{"formula": "Ag4CoNi3O8", "sg": "C2/m", "xc": "PBE+U", "formation energy per atom [eV/atom]": -0.73}
{"formula": "ordered Si0.5Ge0.5", "sg": "P-3m1", "experiment": "Si0.5Ge0.5 (diamond-type random alloy, Fd-3m): highest zone-centre phonon = 490 cm⁻¹ (film, 300 K, Raman scattering)", "xc": "GFN1-xTB (tight binding)", "remark": "without LO-TO splitting", "highest-frequency Γ mode without LO–TO splitting [cm-1]": 439}
{"formula": "cubic perovskite barium metastannate", "experiment": "shear modulus = 99.9 GPa (cubic, ceramic, 298 K, about 95% dense), Young's modulus = 244 GPa (cubic, ceramic, 298 K, about 95% dense)", "xc": "DFT (LDA)", "shear modulus (VRH average) [GPa]": 104.2, "VRH Young's modulus [GPa]": 259.0, "elastic constant C11 [GPa]": 314.4, "elastic constant C12 [GPa]": 94.38, "elastic constant C44 [GPa]": 100.6}
{"formula": "CHf3N4Zr2", "sg": "R3m", "case": "at the lattice parameters of Hf3Ti2CN4", "xc": "AM05", "remark": "doubtful", "density of states within about 0.2 eV of the Fermi energy [states/eV per atom]": 0.289}
{"formula": "MgO3Sn2", "case": "sheet", "xc": "DFT (PBE)", "electron effective mass m* [m0]": 0.89}
{"formula": "N2TaW", "sg": "P-3m1", "xc": "PET-OMat-S (machine-learned potential)", "formation energy per atom [eV/atom]": -0.65}
{"formula": "N2PbZr", "sg": "P4/nmm", "xc": "CHGNet 0.3.0 (machine-learned potential)", "volume [Å^3/atom]": 17.0}
{"formula": "ordered PbS0.25Se0.75", "sg": "Pm", "case": "at the lattice parameters of Sn4SSe3", "xc": "rev-vdW-DF2", "mean distance to the closest neighbouring atom [angstrom]": 2.880, "average distance from the Pb site to its 3 nearest neighbors [angstrom]": 2.935}
{"formula": "ordered Ga0.25Al0.75N", "sg": "Cm", "case": "under biaxial strain of -2.25% in the (001) plane", "xc": "DFT (LDA)", "reciprocal of the direction-averaged inverse hole effective mass [m0]": 0.692, "E_strain [meV atom⁻¹]": 13.67, "mean in-plane stress (negative in compression) [GPa]": -9.622}
{"formula": "Cu2Se", "sg": "Pn-3m", "experiment": "Cu2Se (fluorite, Fm-3m): band gap = 1.2 eV (300 K, direct, uncertain)", "xc": "GW (G₀W₀@PBE)", "theoretical band gap E_g [eV]": 2.06}
{"formula": "C2NbSi", "sg": "P6_3mc", "case": "under an applied pressure of 20 GPa", "xc": "PET-OMAD-S (machine-learned potential)", "lowest q = 0 optical phonon frequency ν_opt (minus sign if imaginary) [cm-1]": 62.93}
{"formula": "LaTiO2Te", "sg": "P4/mmm", "xc": "LAK", "density of states within about 0.2 eV of the Fermi energy [states/eV per atom]": 0.352, "spin polarization around the Fermi energy [%]": 62.12, "maximum local spin moment [Bohr magnetons]": 0.544}
{"formula": "AgNi", "sg": "P4/mmm", "case": "+2.4% uniaxial strain along [001]", "xc": "DFT (PBEsol)", "volume [Å^3/atom]": 13.5}
{"formula": "B2BaO6Zr", "sg": "R-3", "xc": "DFT (PBEsol)", "electron effective mass m* [m0]": 1.29}
{"formula": "cesium strontium chloride", "sg": "Cmcm", "xc": "DFT (PBEsol)", "reciprocal of the direction-averaged inverse hole effective mass [m0]": 1.588}
{"formula": "Al12As3BiP6Sb2", "sg": "P1", "xc": "DFT (r2SCAN)", "theoretical band gap E_g [eV]": 0.87}
{"formula": "CoRh", "sg": "P-6m2", "xc": "DFT (r2SCAN)", "total magnetic moment per atom [μB per atom]": 1.38}
{"formula": "anatase (titanium(IV) oxide)", "case": "ε_[110] = -1%, uniaxial", "xc": "DFT (PBEsol)", "lowest q = 0 optical phonon frequency ν_opt (minus sign if imaginary) [cm-1]": 142.4}
{"formula": "Cu", "sg": "Fm-3m", "experiment": "shear modulus = 45.5 GPa (polycrystal, 293 K), Young's modulus = 130 GPa (fcc), C11 = 168.3 GPa (single crystal, 298 K), C12 = 121 GPa (single crystal, 300 K), C44 = 75 GPa (single crystal, 300 K), Poisson's ratio = 0.36 (>99.95% purity)", "xc": "EAM (force field)", "shear modulus (VRH average) [GPa]": 47.95, "VRH Young's modulus [GPa]": 128.9, "elastic constant C11 [GPa]": 170.0, "elastic constant C12 [GPa]": 121.8, "elastic constant C44 [GPa]": 75.79, "Hill-averaged Poisson ratio": 0.344}
{"formula": "ordered W0.25Mo0.75", "sg": "R-3m", "xc": "DFT (PBEsol)", "ρ_0λ within the basal plane [10⁻¹⁶ Ω m²]": 6.576, "ρλ product along [001] [10⁻¹⁶ Ω m²]": 6.513}
{"formula": "AlGa2P3", "sg": "I-4m2", "case": "under biaxial strain of +1.5% in the (001) plane", "xc": "DFT (PBEsol)", "E_strain [meV atom⁻¹]": 3.608, "mean in-plane stress (negative in compression) [GPa]": 1.949}
{"formula": "HfMo2N6W3", "sg": "C2/m", "case": "under an applied pressure of 4 GPa", "xc": "DFT (PBE)", "cell length a [angstrom]": 14.88, "lattice constant b [angstrom]": 2.887, "unit-cell edge length c [angstrom]": 5.771, "volumetric mass density [g/cm3]": 13.47, "mean distance to the closest neighbouring atom [angstrom]": 2.179, "minimum first-shell coordination distance d_min of Mo [angstrom]": 2.167}
{"formula": "Pb2BiVO6", "sg": "P4/mmm", "case": "at 6 GPa", "experiment": "Pb2BiVO6 (Pc) at ambient pressure: volume = 16.36 Å³/atom (diffraction)", "xc": "DFT (PBEsol)", "remark": "not the ground state", "volume [Å^3/atom]": 13.4}
{"formula": "IrMoO5", "sg": "Amm2", "xc": "DFT (PBE)", "density of states within about 0.2 eV of the Fermi energy [states/eV per atom]": 0.265}
{"formula": "Cd2SeTe2Zn", "sg": "P3m1", "case": "under biaxial strain of +0.75% in the (0001) plane", "xc": "DFT (PBEsol)", "lowest q = 0 optical phonon frequency ν_opt (minus sign if imaginary) [cm-1]": 30.68}
{"formula": "tetragonal BaO2", "sg": "I4/mmm", "case": "+2% biaxial strain in the (110) plane, other dimensions held", "xc": "MACE-MPA-0 (machine-learned potential)", "E_strain [meV atom⁻¹]": 8.030, "mean in-plane stress (negative in compression) [GPa]": 3.461}
{"formula": "Al8LaY3", "sg": "C2/m", "xc": "DFT (PBE)", "formation energy per atom [eV/atom]": -0.52}
{"formula": "ditantalum pentoxide", "sg": "C2/m", "case": "initialized in the C2 phase", "xc": "DFT (PBEsol)", "energy relative to the C2/m phase [meV atom⁻¹]": 0.00}
{"formula": "MoNbW2", "sg": "Pm", "case": "ε_[100] = +0.75%, uniaxial", "xc": "DFT (PBE)", "density of states within about 0.2 eV of the Fermi energy [states/eV per atom]": 0.425, "mean Fermi velocity ⟨v_F⟩ [10⁵ m/s]": 7.418, "E_strain [meV atom⁻¹]": 0.658, "uniaxial stress (+ tensile, − compressive) [GPa]": 1.796}
{"formula": "NbS2Se2Sn", "sg": "P3m1", "xc": "MACE-MPA-0 (machine-learned potential)", "remark": "doubtful: it includes the strain energy of another functional's geometry", "formation energy per atom [eV/atom]": -0.47}
{"formula": "S4SnZr", "sg": "P3m1", "xc": "rVV10", "reciprocal of the direction-averaged inverse hole effective mass [m0]": 0.839}
{"formula": "PbCd3S4", "sg": "R3m", "xc": "DFT (LDA)", "reciprocal of the direction-averaged inverse hole effective mass [m0]": 0.950}